DFT results

PET-OMat-S (machine-learned potential) gives NaBi2 [Fd-3m] a G$_{H}$ of 4.66 GPa, a polycrystalline Young's modulus (Hill) of 13.34 GPa, a c$_{11}$ of 33.45 GPa, a c$_{12}$ of 31.36 GPa, a c$_{44}$ of 11.02 GPa and a VRH Poisson's ratio of 0.431.
GFN1-xTB (tight binding) gives monoclinic SnGe$_{2}$Si$_{2}$ [Cm, monoclinic] a G$_{H}$ of 32.07 GPa, a polycrystalline Young's modulus (Hill) of 84.02 GPa, a VRH Poisson's ratio of 0.310, a Vickers hardness (empirical model) of 4.842 GPa, a polycrystalline longitudinal elastic wave velocity v$_{l}$ of 5.194 km/s and a polycrystalline transverse sound velocity of 2.726 km/s.
EAM (force field) predicts that trigonal Fe$_{2}$PdNi [P3m1, trigonal] has a G$_{H}$ of 41.21 GPa, a polycrystalline Young's modulus (Hill) of 112.0 GPa, a c$_{11}$ of 200.9 GPa, a c$_{12}$ of 131.3 GPa, a c$_{13}$ of 76.90 GPa and a c$_{33}$ of 217.4 GPa.
SevenNet-0 (machine-learned potential) predicts that SrCa6Sn [P4/mmm] has a G$_{H}$ of 7.00 GPa, a polycrystalline Young's modulus (Hill) of 18.75 GPa, a c$_{11}$ of 24.19 GPa, a c$_{12}$ of 16.44 GPa, a c$_{13}$ of 16.44 GPa and a c$_{33}$ of 29.91 GPa.
GGA-PBE predicts that hexagonal In$_{2}$GaAlSe$_{6}$ [P$\bar{6}$m2, hexagonal] (remark: doubtful) has a G$_{H}$ of 18.91 GPa, a polycrystalline Young's modulus (Hill) of 51.06 GPa, a c$_{11}$ of 78.27 GPa, a c$_{12}$ of 59.80 GPa, a c$_{13}$ of 32.03 GPa and a c$_{33}$ of 107.0 GPa.
SevenNet-l3i5 (machine-learned potential) predicts that tetragonal BaFCl [P4/nmm, tetragonal] has a G$_{H}$ of 15.68 GPa, a polycrystalline Young's modulus (Hill) of 41.31 GPa, a c$_{11}$ of 64.39 GPa, a c$_{12}$ of 19.55 GPa, a c$_{13}$ of 30.05 GPa and a c$_{33}$ of 51.71 GPa. In the lab, it shows a C11 of 71.9 GPa (sound velocities), a C12 of 28.2 GPa (sound velocities), a C13 of 31.9 GPa (sound velocities) and a C33 of 65.6 GPa (sound velocities).
PET-OMat-S (machine-learned potential) gives Cu3Au-type ZrIr$_{3}$ a G$_{H}$ of 154.4 GPa, a polycrystalline Young's modulus (Hill) of 386.9 GPa, a c$_{11}$ of 400.6 GPa, a c$_{12}$ of 191.0 GPa, a c$_{44}$ of 200.1 GPa and a VRH Poisson's ratio of 0.253.
GGA-PBEsol gives trigonal Sn$_{3}$S$_{2}$Se [P$\bar{3}$m1, trigonal] a G$_{H}$ of 32.96 GPa, a polycrystalline Young's modulus (Hill) of 83.46 GPa, a c$_{11}$ of 102.2 GPa, a c$_{12}$ of 31.14 GPa, a c$_{13}$ of 46.07 GPa and a c$_{33}$ of 84.03 GPa.
MACE-MPA-0 (machine-learned potential) predicts that hexagonal InSc$_{5}$N$_{6}$ [P$\bar{6}$m2, hexagonal] has a G$_{H}$ of 71.52 GPa, a polycrystalline Young's modulus (Hill) of 186.3 GPa, a VRH Poisson's ratio of 0.303, a polycrystalline longitudinal elastic wave velocity v$_{l}$ of 7.670 km/s, a polycrystalline transverse sound velocity of 4.080 km/s and a Debye temperature from elastic constants of 568.0 K.
SevenNet-0 (machine-learned potential) gives orthorhombic FeCoPdMn [Pmmm, orthorhombic] (remark: doubtful: it relaxed to a cell whose proportions differ from the given one's by over 8%) a G$_{H}$ of 67.84 GPa, a polycrystalline Young's modulus (Hill) of 182.0 GPa, a VRH Poisson's ratio of 0.341, a polycrystalline longitudinal elastic wave velocity v$_{l}$ of 5.481 km/s, a polycrystalline transverse sound velocity of 2.690 km/s and a Debye temperature from elastic constants of 390.4 K.
LDA predicts that fluorite HfO$_{2}$ has a G$_{H}$ of 127.6 GPa, a polycrystalline Young's modulus (Hill) of 333.8 GPa, a c$_{11}$ of 624.4 GPa, a c$_{44}$ of 78.25 GPa and a VRH Poisson's ratio of 0.308. Experimentally, HfO2 (P21/c) has a shear modulus of 109.2 GPa (powder, sonic resonance at room temperature). Experimentally, HfO2 (monoclinic, P21/c) has a Young's modulus of 240 GPa (298 K). Experimentally, HfO2 (phase not stated) has a Poisson's ratio of 0.25 (bulk value).
LDA gives GaAs [P63mc] (on the lattice of InAs) (remark: doubtful) a G$_{H}$ of 31.05 GPa, a polycrystalline Young's modulus (Hill) of 62.62 GPa, a c$_{11}$ of 64.93 GPa, a c$_{12}$ of 2.44 GPa, a c$_{13}$ of -3.81 GPa and a c$_{33}$ of 71.53 GPa. When unstrained GaAs (F-43m) is measured, the Young's modulus is 124 GPa. When unstrained GaAs (phase not stated) is measured, the shear modulus is 46.6 GPa (isotropic average).